[PET-OMat-S (machine-learned potential)] α-ThSi2-type lanthanum disilicide: cell volume per atom = 21.7 Å³ per atom
[hybrid DFT (HSE06)] InTe in Pm-3m, at 6 GPa: cell volume per atom = 25.1 Å³ per atom [lab value: InTe (Fm-3m) at ambient pressure: volume = 29.22 Å³/atom (diffraction)]
[r²SCAN+rVV10] SnGe6Se3Te4 in R3m, +0.75% biaxial strain in the (0001) plane: cell volume per atom = 26.0 Å³ per atom
[DFT (PBEsol)] Pd2Co in Immm, +1.5% biaxial strain in the (001) plane: cell volume per atom = 13.6 Å³ per atom
[PET-MAD-S 1.6 (machine-learned potential)] Sn5Ag3 in Pmmm: cell volume per atom = 23.0 Å³ per atom
[PET-MAD-S 1.6+D3(BJ) (machine-learned potential)] thallium(I) oxide in R-3m, +0.75% uniaxial strain along [11-20]: cell volume per atom = 23.0 Å³ per atom [lab value: unstrained Tl2O (R-3m): volume = 22.51 Å³/atom (diffraction)]
[DFT (r2SCAN)] CaPt2AlGa in P4/nmm: cell volume per atom = 18.5 Å³ per atom
[DFT (PBEsol)] HgLi2SiSSe3 in Cm: cell volume per atom = 22.9 Å³ per atom
[DFT (r2SCAN)] Ge4SSe2Te in P2/m, at 4.5 GPa: cell volume per atom = 21.2 Å³ per atom
[optPBE-vdW] HgCuAgGeTe4 in I-4: cell volume per atom = 31.9 Å³ per atom
[SevenNet-l3i5 (machine-learned potential)] InGaBi2 in P-4m2: cell volume per atom = 36.5 Å³ per atom
[DFT (PBEsol)] Al4Cu3La2Mg in P-4m2: cell volume per atom = 19.4 Å³ per atom
[BEEF-vdW] In4Au5AgSb4 in P-1, at 6 GPa: cell volume per atom = 23.4 Å³ per atom
[PET-OMat-S (machine-learned potential)] PdPtSi in Amm2, +3% uniaxial strain along [100]: cell volume per atom = 14.7 Å³ per atom
[DFT (r2SCAN)] RhTa in Pmma: cell volume per atom = 15.6 Å³ per atom
[PET-OMat-S (machine-learned potential)] SnIn2GeTe4 in P2/m: cell volume per atom = 30.5 Å³ per atom